Sc6S2Se2Te5 (C2/m, #12), at 1.5 GPa by optB88-vdW => calculated minimum vertical band gap 0.640 eV
Zn3Pt2SrBa (Cm, #8) by r2SCAN => electronic density of states near the Fermi level (within about 0.2 eV) 0.405 states/eV per atom
Fe6TeSSe (Cm, #8) by PBEsol => density 7.314 g cm⁻³, average distance from each atom to its closest neighbor 2.294 Å, unit-cell edge length a 7.814 Å, lattice constant b 3.524 Å, unit cell dimension c 9.462 Å, conventional unit cell angle β 91.37 °
ZrOTe (P6_3mc, #186) by rev-vdW-DF2 => calculated band gap Eg 0.0 eV
chromium titanium aluminum carbide (P6_3/mmc, #194) by r2SCAN => unit-cell edge length a 2.964 Å, unit cell dimension c 17.78 Å, density 4.979 g cm⁻³, average distance from each atom to its closest neighbor 2.132 Å [experimental value: a = 2.926, c = 17.867 Å (295 K, powder X-ray diffraction), density = 5.04 g/cm³ (ceramic)]
PrAgAl3 (I4mm) by HSEsol => net magnetic moment μ 0.4 μB/atom
WNb2TaSe8 (P-6m2, #187) by r2SCAN+rVV10 => E_f -0.9 eV/atom
CrZrAs (Pnma, #62) by r2SCAN => E_f -0.8 eV/atom
Hg7Se6Te (R3m, #160) by r2SCAN => E_f -0.2 eV/atom
hafnium silicate (Cmmm, #65), ε_biax = +2.4% in the (010) plane by HSE06 (remark: doubtful: two programs disagree under PBEsol) => E_strain 27.57 meV per atom
lutetium oxide (Cmcm, #63), ε_biax = -2% in the (010) plane by HSE06 => calculated band gap Eg 4.0 eV [experimental value: unstrained Lu2O3 (Ia-3): band gap = 5.5 eV (optical edge)]
WPbCu6Te8 (F-43m, #216) by PBEsol => atomic volume 27 Å^3/atom
TaNa2Br6 (Fm-3m, #225) by SevenNet-l3i5 (machine-learned potential) => E_f -1.2 eV/atom
In2AgSn2Co3 (R3m, #160) by PBEsol => calculated band gap Eg 0.0 eV
CsLaS2 (R-3m) by PBEsol => atomic volume 32 Å^3/atom
sulfur mononitride (P2_1/c, #14) by r2SCAN+D3(BJ) (remark: doubtful) => harmonic average of the effective mass of holes over crystal directions 2.384 mₑ